DFT results

Formula; Space group; Case; measured; Method; Remark; Result
Ge7C; P-43m, No. 215; -; -; SevenNet-l3i5 (machine-learned potential); -; formation enthalpy 0.28 eV per atom
YScBN3; I4mm; -; -; optB86b-vdW; doubtful: it includes the strain energy of another functional's geometry; formation enthalpy -0.87 eV per atom
TiTaRu2; P4/mmm; -; -; PBEsol; -; "average DOS within approximately ±0.2 eV of the Fermi level 0.776 states/eV per atom; ⟨v_F⟩ 3.300 10⁵ m/s; G_Hill 83.48 GPa; isotropic Young's modulus in the Voigt–Reuss–Hill (VRH) scheme 225.4 GPa; C11 367.3 GPa; C12 156.6 GPa"
SnGe7Pb4; P3m1, No. 156; -; -; PBEsol; -; formation enthalpy 0.25 eV per atom
Ta2O5; Pbam, No. 55; (001) in-plane biaxial strain of -2%; Ta2O5 (phase not stated): band gap = 4.0 eV (n-type); PBE0; -; calculated bandgap energy 5.22 eV
Mg3SSeTe; P3m1; +1% uniaxial strain along [11-20], other dimensions held; -; CHGNet 0.3.0 (machine-learned potential); -; "elastic strain energy 0.465 meV/atom; uniaxial normal stress (compression negative) 0.534 GPa"
GaAlN2; P3m1, No. 156; -; -; LDA; doubtful: it includes the strain energy of another functional's geometry; formation enthalpy -1.27 eV per atom
CaSO4; F-43m; -2% uniaxial strain along [111]; -; RPBE; -; calculated E_g^dir 4.762 eV
Nb2CN; Imma, No. 74; -; -; LDA; -; average DOS within approximately ±0.4 eV of the Fermi level 0.434 states/eV per atom
Ga2TeS; R-3m, No. 166; -; -; PBE; -; "length of lattice vector a 3.965 Å; cell length c 19.41 Å; volumetric mass density 5.637 g/cc; average nearest-neighbor distance ⟨d_NN⟩ 2.759 Å"
K3P; P63/mmc, No. 194; -; -; r2SCAN; -; m.p. 601.2 K
Ba2YNbO6; Fm-3m; -0.75% uniaxial strain along [111]; -; PET-OMat-S+D3(BJ) (machine-learned potential); -; "elastic strain energy 0.458 meV/atom; uniaxial normal stress (compression negative) -1.307 GPa"
ScBi2FeO6; R3, No. 146; under uniaxial strain of +2.4% in the [0001] direction; -; PBEsol; -; "maximum site-projected spin moment 3.939 μ_B; elastic strain energy 2.337 meV/atom; uniaxial normal stress (compression negative) 2.699 GPa"
NbGe2; I4/mmm, No. 139; -; -; PBE; -; lowest ω_opt(Γ) (< 0 if imaginary) 155.5 cm-1
W3Mo; Cmmm; -; -; WC; -; "average DOS within approximately ±0.2 eV of the Fermi level 0.500 states/eV per atom; ⟨v_F⟩ 7.492 10⁵ m/s"
Nb4CN3; P-3m1, No. 164; -; -; r2SCAN; -; "average DOS within approximately ±0.4 eV of the Fermi level 0.380 states/eV per atom; E − E(P-6m2 ordering) -65.39 meV/atom"
Ti3V2Si3; P63/mcm; -3% biaxial strain in the (10-10) plane, other dimensions held; -; PBEsol; -; "average nearest-neighbor distance ⟨d_NN⟩ 2.462 Å; minimum first-shell distance around V 2.372 Å; d_max from V to its first coordination shell 2.496 Å"
NaLaSn2O6; I-42m; +2% biaxial strain in the (110) plane; -; PBEsol; doubtful; elastic strain energy 8.971 meV/atom
Cd2ZnSe3; P3m1, No. 156; -; -; PET-OMAD-S (machine-learned potential); -; V/N 26.2 Å³ per atom
α-Ti; P63/mmc, No. 194; -; volume = 17.64 Å³/atom (diffraction); PBE; -; V/N 17.3 Å³ per atom
rutile MgF2; P42/mnm, No. 136; (001) in-plane biaxial strain of +1%; unstrained MgF2 (P42/mnm): band gap = 12.2 eV; HSE06@PBE; -; calculated bandgap energy 9.28 eV
fluorite-type CuAl2; Fm-3m; -; -; PBE; without LO-TO splitting; top zone-centre optical mode 273 cm-1
NiSbSe4; P2/m, No. 10; -; -; PBEsol; -; V/N 20.8 Å³ per atom
AgNO3; R3m, No. 160; -; -; revTPSS; -; calculated E_g^dir 2.348 eV
InF3; Pm-3m, No. 221; -; InF3 (R-3c): band gap = 8.2 eV; GW (G0W0@PBEsol); -; calculated E_g^dir 7.693 eV
SrBi2O6; P-31m, No. 162; under uniaxial strain of +1.5% in the [0001] direction; unstrained SrBi2O6 (P-31m): a = 5.541, c = 5.34 Å (diffraction); PBEsol; -; "length of lattice vector a 5.566 Å; cell length c 5.426 Å; volumetric mass density 6.864 g/cc; average nearest-neighbor distance ⟨d_NN⟩ 2.172 Å; minimum first-shell distance around O 2.123 Å; d_max from O to its first coordination shell 2.123 Å"
ZnGa2S4; R-3m; -; -; rev-vdW-DF2; -; E − E(I-4) 83.82 meV/atom
Mg2ZrTiO6; P4/mmm; -; -; MACE-MPA-0 (machine-learned potential); -; V/N 12.9 Å³ per atom
In2MnO5; Cmc21, No. 36; -; -; PBE+U; -; V/N 13.5 Å³ per atom
Fe5Co2Pd2Ni; Amm2, No. 38; -; -; PBEsol; -; d_max from Co to its first coordination shell 2.856 Å
Bi2Sb2P3I3; Cm; -; -; PET-OMAD-S (machine-learned potential); -; formation enthalpy 0.10 eV per atom
As4S3Se3; -; freestanding sheet; -; TPSS; doubtful: it includes the strain energy of another functional's geometry; formation enthalpy -0.10 eV per atom